At the PW91 level, LuVO4 (space group P21) (on the lattice of LuNbO4) shows a calculated minimum direct energy gap of 1.949 eV. In the lab, LuVO4 (I41/amd) shows an optical gap of 3.76 eV (at an unstated temperature, by optical absorption, on a single crystal).
According to PBE+D3(BJ), monoclinic BiSbTe3 (space group P2_1/m) has a polycrystalline shear modulus in the Voigt-Reuss-Hill approximation of 23.71 GPa, a Hill-averaged Young's modulus of 58.56 GPa and a Voigt-Reuss-Hill Poisson ratio ν_VRH of 0.235.
At the PBE+D3(BJ) level, Li3Ag (space group Fm-3m) shows a density of states within about 0.2 eV of the Fermi energy of 0.356 states/eV per atom, an average vF of 7.764 10⁵ m/s, a polycrystalline shear modulus in the Voigt-Reuss-Hill approximation of 9.59 GPa, a Hill-averaged Young's modulus of 26.13 GPa, a ΔE relative to P63/mmc of -8.07 meV per atom and a Voigt-Reuss-Hill Poisson ratio ν_VRH of 0.362.
According to DFT-HSE06, monoclinic NbO7ScY2 (space group Cm) has a calculated band gap of 5.75 eV.
According to DFT (LDA), trigonal S4SbV (space group P3m1) has a magnetic moment of 0.17 Bohr magnetons per atom.
According to rev-vdW-DF2, orthorhombic Ge2SSe (space group Pmn2_1) has an electron effective mass of 0.28 m0.
According to DFT-PBEsol, orthorhombic Co2Ga10HfSr (space group Pmmm) has a density of states within about 0.4 eV of the Fermi energy of 0.310 states/eV per atom.
At the rev-vdW-DF2 level, TiHfSe4 (space group P-3m1) shows a cell volume per atom of 23.1 Å^3/atom.
At the RPBE+D3 level, cubic As4B3In (space group P-43m) (remark: doubtful) shows a polycrystalline shear modulus in the Voigt-Reuss-Hill approximation of 59.46 GPa, a Hill-averaged Young's modulus of 146.8 GPa, a second-order elastic constant C11 of 156.2 GPa, a second-order elastic constant C12 of 60.26 GPa, a second-order elastic constant C44 of 68.64 GPa and a Voigt-Reuss-Hill Poisson ratio ν_VRH of 0.235.
According to vdW-DF-cx, WCr3O12 (space group Pm) has a hole conductivity effective mass (directional harmonic mean) of 2.269 m0.
At the PBE+D3(BJ) level, monoclinic Hf2Se5TeZr (space group Cm) (biaxial ε∥ = -3%, (100) plane) (remark: doubtful) shows a density of states within about 0.2 eV of the Fermi energy of 0.166 states/eV per atom.
At the DFT-PBEsol level, V6PbGe (space group P-6m2) shows a density of states within about 0.2 eV of the Fermi energy of 1.268 states/eV per atom.